In the lab, TiO2 (anatase, I41/amd) shows a smallest direct gap of 3.98 eV (experiment quoted from earlier work).
Q: What does HSE06 hybrid DFT give for bronze-phase TiO2?
A: The calculated smallest valence-to-conduction band separation at the same k-point is 4.60 eV.